First-principles data

Q: What does GGA-PBE give for CoRu₅Mo₂ (space group Amm2) (+2% biaxial strain in the (010) plane)?
A: The a-axis length is 4.393 Å, the unit cell dimension b is 5.374 Å, the lattice parameter c is 9.613 Å, the ρ_calc is 11.06 g cm⁻³, the nearest-neighbor distance averaged over all atoms is 2.664 Å and the shortest bond length from Ru to its first coordination sphere is 2.623 Å.

Q: What does LDA give for ZrTiO4 (space group Cmmm) (+2.4% biaxial strain in the (001) plane)?
A: The a-axis length is 6.751 Å, the unit cell dimension b is 6.814 Å, the lattice parameter c is 3.043 Å, the ρ_calc is 4.819 g cm⁻³, the nearest-neighbor distance averaged over all atoms is 1.994 Å and the shortest bond length from Ti to its first coordination sphere is 1.978 Å.
When unstrained ZrTiO4 (orthorhombic, Pbcn) is measured, the density is 5.15 g/cm³ (theoretical density from unit cell).

Task: estimate the GGA-PBEsol result for AlFeMnAs (space group P2₁) (+1% uniaxial strain along [100]).
Answer: a-axis length 4.671 Å, unit cell dimension b 4.633 Å, lattice parameter c 4.664 Å, ρ_calc 7.007 g cm⁻³, nearest-neighbor distance averaged over all atoms 2.351 Å and shortest bond length from Mn to its first coordination sphere 2.361 Å

Q: What does PBE+D3(BJ) give for ReMo₃S₆Se₂ (space group Cm) (-0.75% biaxial strain in the (100) plane)?
A: The a-axis length is 25.13 Å, the unit cell dimension b is 3.136 Å, the lattice parameter c is 5.469 Å, the ρ_calc is 6.500 g cm⁻³, the nearest-neighbor distance averaged over all atoms is 2.410 Å and the shortest bond length from Re to its first coordination sphere is 2.368 Å.

Task: estimate the GGA-PBE result for K4Na4SiGe3As8 (space group C2) (-3.6% biaxial strain in the (001) plane).
Answer: a-axis length 9.089 Å, unit cell dimension b 12.46 Å, lattice parameter c 9.873 Å, ρ_calc 3.250 g cm⁻³, nearest-neighbor distance averaged over all atoms 2.720 Å and shortest bond length from As to its first coordination sphere 2.392 Å

Task: estimate the GGA-PBEsol result for Ca3Zn4As4 (space group Immm) (at 5 GPa).
Answer: a-axis length 3.906 Å, unit cell dimension b 8.010 Å, lattice parameter c 13.09 Å, ρ_calc 5.524 g cm⁻³, nearest-neighbor distance averaged over all atoms 2.601 Å and shortest bond length from As to its first coordination sphere 2.447 Å

Task: estimate the r²SCAN result for Th₂P₂SeS (space group P2₁/m) (at 3 GPa).
Answer: a-axis length 8.041 Å, unit cell dimension b 3.991 Å, lattice parameter c 8.207 Å, ρ_calc 8.033 g cm⁻³ and nearest-neighbor distance averaged over all atoms 2.839 Å

Q: What does PBE+D3(BJ) give for Hf2S3Se (space group P-3m1)?
A: The a-axis length is 3.627 Å, the lattice parameter c is 23.37 Å, the ρ_calc is 6.640 g cm⁻³ and the nearest-neighbor distance averaged over all atoms is 2.557 Å.

Task: estimate the PBE+D3(BJ) result for Sn₂ZrHfS₈ (space group Pm) (-1% biaxial strain in the (001) plane).
Answer: a-axis length 8.467 Å, unit cell dimension b 3.604 Å, lattice parameter c 8.719 Å, ρ_calc 4.786 g cm⁻³, nearest-neighbor distance averaged over all atoms 2.537 Å and shortest bond length from S to its first coordination sphere 2.508 Å

Q: What does GGA-PBE give for HfS₂ (space group Fd-3m) (-1% biaxial strain in the (111) plane)?
A: The a-axis length is 10.32 Å, the ρ_calc is 5.860 g cm⁻³, the nearest-neighbor distance averaged over all atoms is 2.548 Å, the shortest bond length from S to its first coordination sphere is 2.544 Å, the longest S–X distance (X = first-shell neighbor) is 2.553 Å and the strain component in the direction normal to (111) is 0.396 %.
When unstrained HfS2 (hexagonal, P-3m1) is measured, the density is 6 g/cm³.

Q: What does LDA give for WC-type NbN (space group P-6m2) (+1% uniaxial strain along [0001])?
A: The a-axis length is 2.914 Å, the lattice parameter c is 2.868 Å, the ρ_calc is 8.418 g cm⁻³, the nearest-neighbor distance averaged over all atoms is 2.211 Å, the shortest bond length from Nb to its first coordination sphere is 2.211 Å and the longest Nb–X distance (X = first-shell neighbor) is 2.211 Å.
In experiments on unstrained NbN (P-6m2), a = 2.94, c = 2.79 Å (diffraction). In experiments on unstrained NbN (phase not stated), the density is 8.4 g/cm³ (298 K).

Q: What does GGA-PBE give for Cr2MnB (space group Pnma)?
A: The a-axis length is 5.377 Å, the unit cell dimension b is 6.817 Å and the lattice parameter c is 4.366 Å.